Benchmark for BaGa4Se7 (Pc)

Young's modulus
- calculated, r2SCAN: 39 GPa
- calculated, r2SCAN+rVV10: 45 GPa
- experiment: 57.6 GPa (single crystal, 289.85 K, nanoindentation)

Volume
- calculated, PBE: 27.85 Å³/atom
- calculated, revPBE: 29.21 Å³/atom
- calculated, LAK: 28.16 Å³/atom
- calculated, BEEF-vdW: 28.38 Å³/atom
- calculated, vdW-DF2: 29.86 Å³/atom
- calculated, r2SCAN: 26.91 Å³/atom
- calculated, PBEsol: 25.89 Å³/atom
- calculated, MS2: 26.75 Å³/atom
- calculated, HSE06: 27.24 Å³/atom
- calculated, r2SCAN-L: 27.09 Å³/atom
- calculated, PBE0: 27.16 Å³/atom
- calculated, optB88-vdW: 27.02 Å³/atom
- calculated, revTPSS: 26.65 Å³/atom
- calculated, PBE+D3: 26.1 Å³/atom
- experiment: 26.01 Å³/atom (93 K, diffraction)

Band gap
- calculated, PBE0: 3.21 eV
- calculated, PBE: 1.49 eV
- calculated, PBE+D3: 1.62 eV
- calculated, r2SCAN0: 3.57 eV
- calculated, HSE06 with spin-orbit coupling, on the r2SCAN+rVV10 structure: 2.51 eV
- calculated, PBEsol: 1.56 eV
- calculated, SCAN: 2.00 eV
- calculated, optB88-vdW: 1.42 eV
- calculated, r2SCAN+D4: 2.14 eV
- calculated, optB86b-vdW: 1.50 eV
- calculated, HSE06: 2.57 eV
- calculated, HISS, on the r2SCAN+rVV10 structure: 3.00 eV
- calculated, LDA: 1.56 eV
- calculated, r2SCANh: 2.68 eV
- experiment: 2.64 eV